Calculated properties

## PrLuSe3 (space group Cmcm), after r2SCAN+rVV10 structural relaxation
B3LYP results
remark: 4f levels left out
calculated VBM–CBM gap: 1.6 eV
measured: optical gap 1.56 eV (at an unstated temperature, by diffuse reflectance)

## monoclinic cupric fluoride (space group P21/c)
PBE0 results
calculated VBM–CBM gap: 5.5 eV